{"compound": "hexagonal GaInO3", "space_group": "P63/mmc", "method": "optB86b-vdW", "lattice constant a [Å]": 3.343, "lattice constant c [Å]": 12.136, "lab value": "a = 3.31, c = 12.039 Å (diffraction)"}